Simulation summary

PET-OMat-S (machine-learned potential) gives ScInGaN₃ in C2/m a formation enthalpy of -0.5 eV per atom.
rev-vdW-DF2 gives Zr3SnS8 in Imm2 a formation enthalpy of -1.2 eV per atom.
PBEsol gives In2CeAs2 in P-3m1 (remark: doubtful: it includes the strain energy of another functional's geometry) a formation enthalpy of -0.3 eV per atom.
LDA predicts that YSc₂In₃N₆ in Cm (remark: doubtful: it includes the strain energy of another functional's geometry) has a formation enthalpy of -1.1 eV per atom.
r²SCAN predicts that W₂Mo₂SeTe₇ in P3m1 (remark: doubtful: it includes the strain energy of another functional's geometry) has a formation enthalpy of -0.2 eV per atom.
SevenNet-l3i5 (machine-learned potential) predicts that Sr₂RuBiO₆ in P4/mmm has a formation enthalpy of -1.7 eV per atom.
PBE predicts that Sn₂Mo₃Ge₅ in I-4m2 (remark: doubtful: it includes the strain energy of another functional's geometry) has a formation enthalpy of 0.5 eV per atom.
AM05 predicts that Mn₄Hg₃Pd in Im-3m (remark: doubtful: it includes the strain energy of another functional's geometry) has a formation enthalpy of 0.2 eV per atom.
PBE gives CuNbO₃ in R-3 a formation enthalpy of -1.9 eV per atom.
r2SCAN+D3(BJ) predicts that LiAsSe2 in C2/m (remark: doubtful: it includes the strain energy of another functional's geometry) has a formation enthalpy of -0.6 eV per atom.
LAK predicts that Li₄H₃O₃Br in P2₁/m (remark: doubtful: it includes the strain energy of another functional's geometry) has a formation enthalpy of -1.8 eV per atom.
SevenNet-l3i5 (machine-learned potential) gives Rb6InAlO6 in Cm a formation enthalpy of -1.6 eV per atom.
PBE gives AuGaBi₂ in P3m1 a formation enthalpy of 0.1 eV per atom.
RPBE predicts that PdAuGe2 in Pmn21 (remark: doubtful: it includes the strain energy of another functional's geometry) has a formation enthalpy of -0.1 eV per atom.
PBE gives KGdCr₂O₆ in P4/mmm a formation enthalpy of -2.3 eV per atom.
PET-OMat-S (machine-learned potential) predicts that Ta₂NbCN₂ in Amm2 has a formation enthalpy of -0.9 eV per atom.
PBEsol predicts that Hf₂GeSiO₈ in Cmmm has a formation enthalpy of -2.9 eV per atom.
PBE gives a sheet of ZrSSe a formation enthalpy of -1.5 eV per atom.
PBEsol gives IrO2 in P42/mnm a formation enthalpy of -0.9 eV per atom. Experimentally, it has a formation enthalpy of -243 kJ/mol (298 K, Barin thermochemical tables).
r²SCAN gives Sr₂CaHf₃O₉ in P4/mmm a formation enthalpy of -3.6 eV per atom.
r2SCAN+D3(BJ)-ATM predicts that barium zirconium sulfide in P6₃/mmc (remark: doubtful: it includes the strain energy of another functional's geometry) has a formation enthalpy of -2.1 eV per atom.
PBE+D3(BJ) predicts that InAlAsSb in Pmm2 has a formation enthalpy of -0.2 eV per atom.
PBE+U gives HgCoV₃O₁₀ in C2/m a formation enthalpy of -1.9 eV per atom.
r²SCAN gives PbSi₂C₂Sn in P3m1 (remark: doubtful: it includes the strain energy of another functional's geometry) a formation enthalpy of 0.6 eV per atom.
r²SCAN gives sodium bismuthate in R3c (Cc input geometry) a formation enthalpy of -1.2 eV per atom.
r²SCAN gives a 2D sheet of Mo₂ZrSe₆ (remark: doubtful: it includes the strain energy of another functional's geometry) a formation enthalpy of -0.9 eV per atom.
WC predicts that In₃GaPSb₃ in Pmm2 (remark: doubtful: it includes the strain energy of another functional's geometry) has a formation enthalpy of -0.1 eV per atom.
PBEsol gives VPtSi in F-43m a formation enthalpy of -0.4 eV per atom.
PBEsol predicts that Hf5ZrN6 in C2/m has a formation enthalpy of -2.0 eV per atom.
PET-OMAD-S (machine-learned potential) predicts that Ga2BiCl in P-6m2 (remark: doubtful: it includes the strain energy of another functional's geometry) has a formation enthalpy of -0.2 eV per atom.
r²SCAN gives PtIr₃Sn₄ in R3 (remark: doubtful: it includes the strain energy of another functional's geometry) a formation enthalpy of -0.1 eV per atom.
optB88-vdW predicts that In₅Al₂GaSe₈ in C2 (remark: doubtful: it includes the strain energy of another functional's geometry) has a formation enthalpy of -0.6 eV per atom.